Computed values

compound, symmetry, system, method, remark, result, observed
SiC, R-3m, -0.8% uniaxial strain along [11-20], HSE06@PBE, -, calculated smallest valence-to-conduction band gap at the same k-point 2.664 eV, "unstrained SiC (3C, F-43m): smallest direct gap = 6.0 eV (298 K)"
BPO4, P1, "-3% biaxial strain in the (001) plane, other dimensions held", HSE06@PBE, -, calculated E_gap 7.78 eV, -
Co₂Fe₂Ni₃Pt, Pmm2, "ε = -2.4% along [100], all other strain components zero", PBE, -, mean NN distance 2.485 angstrom; shortest Pt nearest-neighbour distance 2.537 angstrom; first-shell Pt bond distance (max.) 2.610 angstrom, -
CdO₆Si₂Sn, C2/c, -, LDA, -, m_e* 1.69 mₑ, -
FeCoNi, I4mm, -, PBEsol, -, magnetic moment 1.63 Bohr magnetons per atom, "Fe0.3333Co0.3333Ni0.3333 (alloy, Fm-3m): saturation moment per atom = 1.7 μB (5 K, SQUID magnetometry)"
GaPb3, Fm-3m, -, r2SCAN, doubtful, density of electronic states g(E) within roughly 0.2 eV on either side of the Fermi level 0.623 states/eV per atom; ⟨v_F⟩ 9.804 10⁵ m/s, -
Br₆CrRb₃, I4/mmm, under 2 GPa pressure, PBEsol, -, a 7.831 angstrom; cell length c 11.48 angstrom; mass per unit volume 3.717 g cm⁻³; mean NN distance 2.680 angstrom; shortest Rb nearest-neighbour distance 3.189 angstrom; first-shell Rb bond distance (max.) 3.244 angstrom, -
Co₆NbW, P6̄m2, nonmagnetic calculation, r2SCAN, -, density of electronic states g(E) within roughly 0.2 eV on either side of the Fermi level 0.968 states/eV per atom, -
BaHf₂O₆Sr, P4/mmm, same cell size and shape as BaSrTi₂O₆, HSEsol, -, calculated smallest valence-to-conduction band gap at the same k-point 5.420 eV, -
Zn5S3Te2, R3m, -2% uniaxial strain along [11-20], PET-MAD-S 1.6 (machine-learned potential), -, strain energy 2.528 meV per atom; tension-positive uniaxial stress -1.694 GPa, -
AgGaMn₆N₂, Fm3̄m, -, PET-OMat-S (machine-learned potential), -, bulk modulus 75 GPa, -
Au₄Si₃, R3̄m, -, PBE+D3(BJ), -, mass per unit volume 11.90 g cm⁻³; mean NN distance 2.462 angstrom; a 3.145 angstrom; cell length c 42.60 angstrom; Si-site bond distance averaged over the first neighbor shell 2.518 angstrom, -